Calculated properties

ordered SnS₀.₈Se₁.₂ (space group P3m1)
functional: r²SCAN+D3(BJ)
lattice constant a: 3.759 Å
lattice constant c: 30.55 Å
density: 5.310 g/cm³
mean distance to the nearest neighbour: 2.644 Å

Y₃Cu₂Pd₂Ga₄ (space group Cm), +1.5% isotropic strain within the (001) plane
functional: r2SCAN
lattice constant a: 15.95 Å
lattice constant b: 4.209 Å
lattice constant c: 6.794 Å
density: 7.175 g/cm³
mean distance to the nearest neighbour: 2.662 Å
shortest distance from Pd to its first shell of neighbours: 2.552 Å

Cd₂Ga₂Sn₃ (space group P1̄)
functional: r2SCAN
lattice constant a: 4.145 Å
lattice constant b: 7.085 Å
lattice constant c: 6.981 Å
density: 7.025 g/cm³
mean distance to the nearest neighbour: 2.921 Å

VCoGe₂ (space group P4/nmm), -0.5% isotropic strain within the (001) plane
functional: r2SCAN
lattice constant a: 3.612 Å
lattice constant c: 8.193 Å
density: 7.927 g/cm³
mean distance to the nearest neighbour: 2.458 Å
shortest distance from Co to its first shell of neighbours: 2.318 Å
longest distance from Co to its first shell of neighbours: 2.798 Å

Hf₂NiSi₂ (space group C2/m), +1.2% isotropic strain within the (001) plane
functional: r2SCAN
lattice constant a: 9.782 Å
lattice constant b: 3.900 Å
lattice constant c: 9.321 Å
density: 10.02 g/cm³
mean distance to the nearest neighbour: 2.460 Å
shortest distance from Ni to its first shell of neighbours: 2.275 Å

ScIrCoGe (space group F4̄3m)
functional: r2SCAN
lattice constant a: 6.135 Å
density: 10.61 g/cm³
mean distance to the nearest neighbour: 2.657 Å
shortest distance from Ge to its first shell of neighbours: 2.657 Å
longest distance from Ge to its first shell of neighbours: 2.657 Å

C₆H₈O₄ (space group P1), at a pressure of 2 GPa
functional: r²SCAN+D3(BJ)
lattice constant a: 4.222 Å
lattice constant b: 4.366 Å
lattice constant c: 8.267 Å
density: 1.712 g/cm³
mean distance to the nearest neighbour: 1.093 Å
shortest distance from O to its first shell of neighbours: 0.975 Å
measured: C6H8O4 (P1): a = 4.558, b = 4.747, c = 8.15 Å (293 K, X-ray diffraction, on the paper's own axes)

NS₂ (space group P4₂nm)
functional: r²SCAN+D3(BJ)
lattice constant a: 11.14 Å
lattice constant c: 3.748 Å
density: 2.233 g/cm³
mean distance to the nearest neighbour: 1.675 Å
shortest distance from N to its first shell of neighbours: 1.563 Å
longest distance from N to its first shell of neighbours: 1.648 Å
measured: a = 11.25, c = 3.836 Å (single crystal, single-crystal X-ray diffraction); NS2 (phase not stated): density = 2.21 g/cm³

Mn6CN2 (space group P-31m)
functional: PBEsol
lattice constant a: 4.729 Å
lattice constant c: 4.342 Å
density: 7.298 g/cm³
mean distance to the nearest neighbour: 1.914 Å
shortest distance from Mn to its first shell of neighbours: 1.911 Å
longest distance from Mn to its first shell of neighbours: 1.932 Å

Ni₃GeTe₂ (space group P6₃/mmc)
functional: r²SCAN+rVV10
lattice constant a: 3.907 Å
lattice constant c: 16.42 Å
density: 7.710 g/cm³
mean distance to the nearest neighbour: 2.466 Å
measured: a = 3.911, c = 16.02 Å (hexagonal), density = 7.89 g/cm³ (hexagonal, X-ray density)

Hf₆RhSn₂ (space group P6̄2m)
functional: r2SCAN
lattice constant a: 7.955 Å
lattice constant c: 3.443 Å
density: 12.42 g/cm³
mean distance to the nearest neighbour: 2.833 Å

C₁₂H₁₀N₂Te₂ (space group P1), at a pressure of 4.5 GPa
functional: r²SCAN+D3(BJ)
lattice constant a: 4.978 Å
lattice constant b: 6.612 Å
lattice constant c: 8.376 Å
density: 2.873 g/cm³
mean distance to the nearest neighbour: 1.245 Å
shortest distance from C to its first shell of neighbours: 1.085 Å

C₆H₁₂N₃OP (space group R3m)
functional: HSE06+D3
lattice constant a: 9.265 Å
lattice constant c: 7.293 Å
density: 1.591 g/cm³
mean distance to the nearest neighbour: 1.174 Å
shortest distance from C to its first shell of neighbours: 1.091 Å
longest distance from C to its first shell of neighbours: 1.093 Å
measured: a = 9.28, c = 7.301 Å (diffraction)

C5H5BO4 (space group P21/c), +1.2% biaxial strain in the (001) plane
functional: r²SCAN+D3(BJ)
lattice constant a: 3.656 Å
lattice constant b: 14.36 Å
lattice constant c: 11.13 Å
density: 1.601 g/cm³
mean distance to the nearest neighbour: 1.142 Å
shortest distance from B to its first shell of neighbours: 1.355 Å
measured: C5H5BO4 (P21/c): a = 3.66, b = 14.252, c = 11.447 Å (100 K, on the paper's own axes)

MgLa2CoC (space group P4/mmm), at 4 GPa
functional: r2SCAN
lattice constant a: 5.373 Å
lattice constant c: 3.616 Å
density: 5.933 g/cm³
mean distance to the nearest neighbour: 2.446 Å
shortest distance from Mg to its first shell of neighbours: 3.238 Å
longest distance from Mg to its first shell of neighbours: 4.208 Å

LaSc2Si4 (space group Immm)
functional: r2SCAN
lattice constant a: 3.833 Å
lattice constant b: 4.224 Å
lattice constant c: 16.99 Å
density: 4.119 g/cm³
mean distance to the nearest neighbour: 2.593 Å
shortest distance from Sc to its first shell of neighbours: 2.729 Å

C₁₀H₁₀O₄S₂ (space group P1̄)
functional: HSE06+D3
lattice constant a: 5.528 Å
lattice constant b: 6.822 Å
lattice constant c: 7.549 Å
density: 1.645 g/cm³
mean distance to the nearest neighbour: 1.172 Å
shortest distance from H to its first shell of neighbours: 1.011 Å
measured: a = 5.563, b = 6.931, c = 7.617 Å (single crystal, 296 K, single-crystal X-ray diffraction, on the paper's own axes)

H₃Se₂ (space group P1), at a pressure of 4 GPa
functional: HSE06+D3
lattice constant a: 3.880 Å
lattice constant b: 5.251 Å
lattice constant c: 7.059 Å
density: 3.872 g/cm³
mean distance to the nearest neighbour: 1.478 Å
shortest distance from Se to its first shell of neighbours: 1.465 Å

In2Se (space group Fmm2), at 1.5 GPa
functional: PBEsol
lattice constant a: 4.405 Å
lattice constant b: 11.39 Å
lattice constant c: 5.983 Å
density: 6.829 g/cm³
mean distance to the nearest neighbour: 2.850 Å
shortest distance from In to its first shell of neighbours: 2.850 Å
measured: In2Se (phase not stated) at ambient pressure: density = 6.17 g/cm³

Ni₅LiP (space group P4/mmm), +1.5% strain applied along the [110] axis
functional: r2SCAN
lattice constant a: 3.563 Å
lattice constant c: 6.134 Å
density: 7.067 g/cm³
mean distance to the nearest neighbour: 2.293 Å
shortest distance from Ni to its first shell of neighbours: 2.210 Å
longest distance from Ni to its first shell of neighbours: 2.538 Å

SrBi₂O₄ (space group R3̄m)
functional: r²SCAN+D3(BJ)
lattice constant a: 3.975 Å
lattice constant c: 29.47 Å
density: 7.038 g/cm³
mean distance to the nearest neighbour: 2.170 Å
measured: SrBi2O4 (C2/m): density = 7.392 g/cm³ (from XRD lattice parameters)

Ge2Sn3C3 (space group Pm), -0.75% uniaxial strain along [100]
functional: r2SCAN
lattice constant a: 5.290 Å
lattice constant b: 3.678 Å
lattice constant c: 7.336 Å
density: 6.254 g/cm³
mean distance to the nearest neighbour: 1.971 Å
shortest distance from C to its first shell of neighbours: 1.539 Å

SrTaO₃ (space group I4/mcm)
functional: r2SCAN
lattice constant a: 5.698 Å
lattice constant c: 8.091 Å
density: 8.005 g/cm³
mean distance to the nearest neighbour: 2.166 Å
shortest distance from O to its first shell of neighbours: 2.021 Å
longest distance from O to its first shell of neighbours: 2.023 Å

Bi2O2S (space group Pnnm), at 6 GPa
functional: HSE06
lattice constant a: 3.762 Å
lattice constant b: 11.68 Å
lattice constant c: 3.762 Å
density: 9.685 g/cm³
mean distance to the nearest neighbour: 2.442 Å
shortest distance from S to its first shell of neighbours: 3.129 Å
measured: Bi2O2S (Pnnm): a = 3.874 Å (X-ray diffraction, on the paper's own axes)

In₄Ga₂N₃As₃ (space group P3m1), +2.25% isotropic strain within the (0001) plane
functional: r2SCAN
lattice constant a: 3.879 Å
lattice constant c: 18.90 Å
density: 5.837 g/cm³
mean distance to the nearest neighbour: 2.274 Å
shortest distance from As to its first shell of neighbours: 2.403 Å
longest distance from As to its first shell of neighbours: 2.669 Å

TaAsSe (space group P4/nmm)
functional: r2SCAN
lattice constant a: 3.886 Å
lattice constant c: 7.408 Å
density: 9.939 g/cm³
mean distance to the nearest neighbour: 2.711 Å

AgCuCdSiTe₄ (space group I4̄)
functional: HSE06
lattice constant a: 6.261 Å
lattice constant c: 12.22 Å
density: 5.703 g/cm³
mean distance to the nearest neighbour: 2.616 Å
shortest distance from Ag to its first shell of neighbours: 2.776 Å
longest distance from Ag to its first shell of neighbours: 2.776 Å

FeCoPtNi (space group Pmmm), +1.5% uniaxial strain along [010]
functional: PBEsol
lattice constant a: 3.560 Å
lattice constant b: 3.662 Å
lattice constant c: 3.668 Å
density: 12.80 g/cm³
mean distance to the nearest neighbour: 2.554 Å
shortest distance from Fe to its first shell of neighbours: 2.554 Å

Na₂FeGeS₄ (space group C2), all spins aligned parallel
functional: PBEsol
lattice constant a: 8.933 Å
lattice constant b: 8.958 Å
lattice constant c: 6.316 Å
density: 2.813 g/cm³
mean distance to the nearest neighbour: 2.384 Å

Fr2PdF5 (space group P4/mmm), -1% biaxial strain in the (001) plane
functional: r2SCAN
lattice constant a: 6.480 Å
lattice constant c: 4.342 Å
density: 5.897 g/cm³
mean distance to the nearest neighbour: 2.293 Å
shortest distance from Pd to its first shell of neighbours: 1.965 Å
longest distance from Pd to its first shell of neighbours: 2.171 Å

PbMgSSe (space group R3m), at a pressure of 6 GPa
functional: r2SCAN
lattice constant a: 3.887 Å
lattice constant c: 79.14 Å
density: 6.593 g/cm³
mean distance to the nearest neighbour: 2.733 Å
shortest distance from Pb to its first shell of neighbours: 2.858 Å
longest distance from Pb to its first shell of neighbours: 2.969 Å

NbMo₃Se₆Te₂ (space group P3m1), at a pressure of 4 GPa
functional: r²SCAN+D3(BJ)
lattice constant a: 3.347 Å
lattice constant c: 25.32 Å
density: 7.502 g/cm³
mean distance to the nearest neighbour: 2.561 Å
shortest distance from Nb to its first shell of neighbours: 2.546 Å
longest distance from Nb to its first shell of neighbours: 2.751 Å